First-principles data

Li10Zr6S17 [C2/m] | r2SCAN (remark: without LO-TO splitting) | highest zone-center phonon frequency: 424 cm-1
KMgBr2Cl [Cmcm, #63] | r2SCAN+rVV10 (remark: without LO-TO splitting) | highest zone-center phonon frequency: 275 cm-1
SnOsS [Pmn21, #31] | r2SCAN (remark: without LO-TO splitting) | highest zone-center phonon frequency: 418 cm-1
CsScS2 [P63/mmc] | r2SCAN+rVV10 (remark: without LO-TO splitting) | highest zone-center phonon frequency: 368 cm-1
KSbTe2 [P63/mmc] | r2SCAN+rVV10 (remark: without LO-TO splitting) | highest zone-center phonon frequency: 167 cm-1
K3Ag2Cl5 [Imm2, #44] | r2SCAN+rVV10 (remark: without LO-TO splitting) | highest zone-center phonon frequency: 206 cm-1
Li3BiBr6 [R3, #146] | r2SCAN (remark: without LO-TO splitting) | highest zone-center phonon frequency: 249 cm-1
NaAlSiO4 [P213] | r2SCAN+rVV10 (remark: without LO-TO splitting) | highest zone-center phonon frequency: 1131 cm-1
TlAg(CN)2 [P4/mmm, #123] | r2SCAN (remark: without LO-TO splitting) | highest zone-center phonon frequency: 2186 cm-1
WO3 [P63/m] | r2SCAN (remark: without LO-TO splitting) | highest zone-center phonon frequency: 1052 cm-1
PdP2 [C2/c, #15] | r2SCAN (remark: without LO-TO splitting) | highest zone-center phonon frequency: 462 cm-1
Y2Si2O(P2O7)3 [R-3c, #167] | r2SCAN (remark: without LO-TO splitting) | highest zone-center phonon frequency: 1309 cm-1
Rb2MoO3(SeO3) [Pnma, #62] | r2SCAN (remark: without LO-TO splitting) | highest zone-center phonon frequency: 949 cm-1
InTiNbO6 [P42nm, #102] | r2SCAN (remark: without LO-TO splitting) | highest zone-center phonon frequency: 820 cm-1
CuAsCl [P-3m1, #164] | r2SCAN (remark: without LO-TO splitting) | highest zone-center phonon frequency: 332 cm-1
PdBrF [P2/c, #13] | r2SCAN+rVV10 (remark: without LO-TO splitting) | highest zone-center phonon frequency: 540 cm-1
3R-MoS2 | r2SCAN+rVV10 (remark: without LO-TO splitting) | highest zone-center phonon frequency: 469 cm-1; vs observed: MoS2 (P63/mmc): highest zone-centre phonon 470 cm⁻¹ (300 K, infrared reflectivity)
Th2N2S [P-3m1] | r2SCAN (remark: without LO-TO splitting) | highest zone-center phonon frequency: 504 cm-1
Tl2HgBr4 [P4/mmm] | r2SCAN (remark: without LO-TO splitting) | highest zone-center phonon frequency: 197 cm-1
RuTeSe [P213] | r2SCAN (remark: without LO-TO splitting) | highest zone-center phonon frequency: 253 cm-1
Na3BF6 [Fm-3m, #225] | r2SCAN+rVV10 (remark: without LO-TO splitting) | highest zone-center phonon frequency: 656 cm-1
NaGaCl4 [I-4] | r2SCAN+rVV10 (remark: without LO-TO splitting) | highest zone-center phonon frequency: 371 cm-1
wurtzite GaAs [P63mc, #186] | HSE06 (remark: without LO-TO splitting) | highest zone-center phonon frequency: 268 cm-1; vs observed: GaAs (P63mc): highest zone-centre phonon 267 cm⁻¹ (nanostructure, Raman scattering at room temperature)
HfS3 [P21/m, #11] | r2SCAN+rVV10 (remark: without LO-TO splitting) | highest zone-center phonon frequency: 531 cm-1; vs observed: highest zone-centre phonon 524 cm⁻¹ (monoclinic P2_1/m, single crystal, 300 K, Raman)
NaLi3(BF4)4 [P2/m, #10] | r2SCAN (remark: without LO-TO splitting) | highest zone-center phonon frequency: 1170 cm-1
Na2TaNbO6 [P21/c, #14] | r2SCAN (remark: without LO-TO splitting) | highest zone-center phonon frequency: 930 cm-1
RbCl5 [Cm] | r2SCAN+rVV10 (remark: without LO-TO splitting) | highest zone-center phonon frequency: 465 cm-1
Sc2Se3 [C2/m, #12] | r2SCAN (remark: without LO-TO splitting) | highest zone-center phonon frequency: 304 cm-1
fergusonite YNbO4 | HSE06 (remark: without LO-TO splitting) | highest zone-center phonon frequency: 830 cm-1; vs observed: highest zone-centre phonon 815 cm⁻¹ (M fergusonite (monoclinic), powder, Raman-active modes only, Raman spectroscopy)
AgCuSb2S4 [Pmn21, #31] | r2SCAN+rVV10 (remark: without LO-TO splitting) | highest zone-center phonon frequency: 341 cm-1
K2NiTe2 [Immm, #71] | r2SCAN+rVV10 (remark: without LO-TO splitting) | highest zone-center phonon frequency: 242 cm-1
TlNbOCl4 [C2, #5] | r2SCAN+rVV10 (remark: without LO-TO splitting) | highest zone-center phonon frequency: 723 cm-1